Computed values

| compound | space group | case | expt. | theory | remark | volume [Å³ per atom] |
|---|---|---|---|---|---|---|
| Hg₃Cd₂S₃Se₂ | Imm2, no. 44 | - | - | GGA-PBEsol | - | 26.6 |
| Al₃Ga₅TeSe₇ | P3m1, no. 156 | - | - | rev-vdW-DF2 | - | 25.7 |
| Ca5Ga2P4 | Cmce | at 6 GPa | - | PET-OMat-S (machine-learned potential) | - | 23.9 |
| In4Ga2Te3Se3 | P3m1 | at 2 GPa | - | HSE06+D3 | - | 29.0 |
| VTe2 | P63mc | - | VTe2 (C2/m): volume 24.47 Å³/atom (diffraction) | BEEF-vdW | doubtful | 27.5 |
| Pt2SnSi2 | P63/mmc | - | - | r²SCAN | - | 17.6 |
| Cu₅RuWNb | Pmm2, no. 25 | - | - | MACE-MPA-0 (machine-learned potential) | - | 13.7 |
| ZnN6 | C2 | -1% biaxial strain in the (001) plane | - | r²SCAN | - | 13.7 |
| InLi₂SrGe | I4mm, no. 107 | - | - | GGA-PBEsol | - | 23.3 |
| Al₈Au | I4/mmm, no. 139 | - | - | GGA-PBEsol | - | 16.1 |
| ZnSnBi2 | Pmmn | +2% uniaxial strain along [001] | - | GGA-PBEsol | - | 26.6 |
| Ru₃NiW | Cm, no. 8 | - | - | PET-OMat-S (machine-learned potential) | - | 13.7 |
| YBa₄AsO₈ | Cmmm, no. 65 | - | - | GGA-PBEsol | - | 15.8 |
| Ag₃Cu₃Ti₂ | Pmm2, no. 25 | +1.2% biaxial strain in the (001) plane | - | GGA-PBEsol | - | 14.7 |
| Ti2Si5C5Sn2 | R3m | - | - | r²SCAN | - | 14.5 |
| InGaAsSb | P4/mmm | at 0.5 GPa | - | CHGNet 0.3.0 (machine-learned potential) | - | 24.3 |
| Sn₂AuPdCu₂ | P4/nmm, no. 129 | - | - | GGA-PBEsol | - | 17.0 |
| Sc₅Sb₄S | I4/mmm, no. 139 | - | - | r²SCAN | - | 24.0 |
| CS₂ | P4₂/mnm, no. 136 | - | - | PET-OMAD-S+D3(BJ) (machine-learned potential) | doubtful: it relaxed to a cell whose proportions differ from the given one's by over 8% | 23.9 |
| Ruddlesden–Popper V₂Sr₃O₇ | - | +1.2% uniaxial strain along [100] | - | CHGNet 0.3.0 (machine-learned potential) | - | 13.1 |
| Pb₅S₂SeTe₂ | I4mm, no. 107 | at 2 GPa | - | r²SCAN | - | 29.7 |
| PtSn₂S₃Se₃ | P3m1, no. 156 | - | - | rev-vdW-DF2 | - | 22.9 |
| FeCr₃ | P6₃/mmc, no. 194 | - | - | GGA-PBEsol | - | 11.0 |
| Pt3Se4 | C2/m | - | - | HSE12s | - | 20.0 |